We ran MACE-MPA-0+D3(BJ) (machine-learned potential) on Ba2P2O7 (C2/m) and found that its mean atomic volume is 16.9 Å3/atom. Measurements on Ba2P2O7 (Pnma) find a volume of 16.36 Å³/atom (296 K, diffraction).
We ran DFT-r2SCAN on Ni4Pd3Cu (R-3m) and found that its mean atomic volume is 12.6 Å3/atom.
When Rb2ZrClI3Br2 (Cm) (+1% uniaxial strain along [001]) is calculated with DFT-r2SCAN, the mean atomic volume is 39.4 Å3/atom.
We ran DFT-PBEsol on CoFeRe (P3m1) and found that its mean atomic volume is 12.1 Å3/atom.
We ran DFT-r2SCAN on Mg2STe (P3m1) and found that its mean atomic volume is 27.7 Å3/atom.
We ran PET-OMat-S+D3(BJ) (machine-learned potential) on cinnabar-type HgTe and found that its mean atomic volume is 30.4 Å3/atom. As measured, HgTe (F-43m) has a volume of 33.50 Å³/atom (diffraction).
We ran DFT-PBEsol on CrB-type ScSi (pressure: 5 GPa) and found that its mean atomic volume is 16.9 Å3/atom.
When W5Cu (P4/mmm) is calculated with DFT (LDA), the mean atomic volume is 14.8 Å3/atom.
When NaCd2InS4 (I-42m) is calculated with r2SCAN+D4, the mean atomic volume is 25.7 Å3/atom.
When CdCa4Ba (P4/mmm) (+1.5% isotropic strain within the (001) plane) is calculated with DFT-PBEsol, the mean atomic volume is 39.0 Å3/atom.
We ran rigid-ion Morse (force field) on alpha-quartz SiO2 and found that its mean atomic volume is 12.7 Å3/atom. When it is measured, the volume is 12.57 Å³/atom (diffraction).
When Pb5Sn3Rh4 (P-43m) is calculated with SevenNet-l3i5 (machine-learned potential), the mean atomic volume is 24.1 Å3/atom.
We ran DFT-r2SCAN on Pt3IrSi8 (Pm-3m) and found that its mean atomic volume is 15.7 Å3/atom.
When ZnBa (Pm-3m) is calculated with r2SCAN+SOC, the mean atomic volume is 34.0 Å3/atom.
We ran DFT-PBEsol on MgCa2Ba (Fm-3m) and found that its mean atomic volume is 36.9 Å3/atom.
When CdZnRbBO3Cl2 (R3) is calculated with vdW-DF3-opt1, the mean atomic volume is 22.7 Å3/atom.
We ran MACE-MPA-0 (machine-learned potential) on YCuAu2 (I4/mmm) and found that its mean atomic volume is 19.6 Å3/atom.
We ran r2SCAN+D3(BJ) on NOCl (P2_1/c) (pressure: 4 GPa) and found that its mean atomic volume is 15.6 Å3/atom.
When Mo3NbTi2N6 (R3) is calculated with PET-OMat-S (machine-learned potential), the mean atomic volume is 10.1 Å3/atom.
We ran DFT-HSE06 on MgInAlO4 (Imma) and found that its mean atomic volume is 11.1 Å3/atom.
When Sn2InFe3 (P6/mmm) is calculated with WC (remark: not the ground state), the mean atomic volume is 17.6 Å3/atom.
When NiRhSb (P4/nmm) is calculated with PET-OMat-S (machine-learned potential), the mean atomic volume is 15.6 Å3/atom.
We ran rev-vdW-DF2 on Zn2Ni3Mo (P4/mmm) and found that its mean atomic volume is 12.2 Å3/atom.
We ran DFT-PBEsol on AlGaN2 (P3m1) and found that its mean atomic volume is 10.9 Å3/atom.
We ran SevenNet-l3i5 (machine-learned potential) on Ba4SbTe2Br (I4/mmm) and found that its mean atomic volume is 43.3 Å3/atom.
When Pt3Ag5 (R-3m) is calculated with DFT-PBEsol, the mean atomic volume is 15.8 Å3/atom.
When SnPdScMg (F-43m) is calculated with BLYP, the mean atomic volume is 20.6 Å3/atom.
When NiTaAs (P6_3/mmc) is calculated with PET-OMat-S (machine-learned potential), the mean atomic volume is 14.8 Å3/atom.
We ran DFT-HSE06 on BiOsBa2O6 (R-3) (pressure: 1.5 GPa) (remark: not the ground state) and found that its mean atomic volume is 15.1 Å3/atom.
We ran DFT (LDA) on BaSrSn2S6 (Amm2) and found that its mean atomic volume is 22.8 Å3/atom.
When CuSn2O2Cl2 (C2/m) is calculated with r2SCAN+rVV10, the mean atomic volume is 18.7 Å3/atom.
When HgLiRbTe2 (I-4m2) is calculated with DFT-r2SCAN, the mean atomic volume is 32.6 Å3/atom.